{"formula": "double perovskite Ca2InNbO6", "xc": "r²SCANh", "formation energy [eV per atom]": -2.91}
{"formula": "pyrite-type RhSe2", "sg": "Pa-3", "xc": "optB88-vdW", "calculated band gap [eV]": 0.00, "lab value": "RhSe2 (phase not stated): optical gap 0.6 eV (300 K, direct)"}
{"formula": "claudetite (As2O3)", "sg": "P21/c", "xc": "B3LYP", "remark": "it relaxed far from the starting structure", "calculated least direct gap [eV]": 5.97, "lab value": "band gap 4.0 eV (monoclinic)"}
{"formula": "ZnB12O14(OH)10", "sg": "P2_1/c", "xc": "HSE06+D3", "calculated band gap [eV]": 7.94}
{"formula": "cubic Y2O3", "xc": "rev-vdW-DF2", "bulk modulus [GPa]": 144, "lab value": "bulk modulus 145 GPa"}
{"formula": "LaCu2", "sg": "P6/mmm", "xc": "r2SCAN", "volume [Å³ per atom]": 20.6, "lab value": "volume 20.76 Å³/atom (diffraction)"}
{"formula": "2D layered perovskite Cs3Sb2I9", "xc": "r²SCANh", "volume [Å³ per atom]": 47.3, "lab value": "volume 46.04 Å³/atom (diffraction)"}
{"formula": "marshite (CuI)", "case": "structure relaxed with r2SCAN+rVV10", "xc": "PBE0", "calculated least direct gap [eV]": 3.38, "lab value": "band gap 2.95 eV"}
{"formula": "Mn2O3", "sg": "Pbca", "xc": "HSE06+D3", "volume [Å³ per atom]": 10.3, "lab value": "volume 10.44 Å³/atom (diffraction)"}
{"formula": "alpha-WB", "sg": "I4_1/amd", "xc": "r²SCAN0", "volume [Å³ per atom]": 10.2, "lab value": "volume 10.27 Å³/atom (diffraction)"}
{"formula": "A15 Mo3Ga", "sg": "Pm-3n", "xc": "rev-vdW-DF2", "lattice constant a [Å]": 4.943, "lab value": "a = 4.938 Å (45 K, diffraction)"}
{"formula": "Ba3Gd2P4S16", "sg": "Pbcn", "xc": "r²SCAN+D3", "volume [Å³ per atom]": 24.9, "lab value": "volume 24.87 Å³/atom (293 K, diffraction)"}
{"formula": "PrScO3", "sg": "Pnma", "xc": "HSEsol", "formation energy [eV per atom]": -3.71}
{"formula": "rock-salt EuS", "xc": "vdW-DF-cx", "spin moment of Eu [μB]": 6.67}
{"formula": "half-Heusler TiCoSb", "xc": "revPBE+D3", "lattice constant a [Å]": 5.787, "lab value": "a = 5.883 Å (C1b half-Heusler, X-ray powder diffraction)"}
{"formula": "B1 LiCl", "xc": "rVV10", "isotropic shear modulus [GPa]": 22.8, "isotropic Young's modulus [GPa]": 56.6, "isotropic Poisson's ratio": 0.240, "elastic constant C11 [GPa]": 61.2, "elastic constant C12 [GPa]": 23.8, "elastic constant C13 [GPa]": 23.8, "lab value": "shear modulus 19.23 GPa (rock salt, 295 K, Hill average of measured single-crystal constants, ultrasonic pulse), Young's modulus 47.97 GPa (NaCl structure, polycrystal, 298 K, Voigt-Reuss-Hill average of single-crystal constants, from single-crystal elastic constants), Poisson's ratio 0.217 (rock salt, 300 K, Hill average of measured single-crystal constants, ultrasonic pulse), C11 49.4 GPa (rock-salt, single crystal, 298 K), C12 22.8 GPa (single crystal, 300 K)"}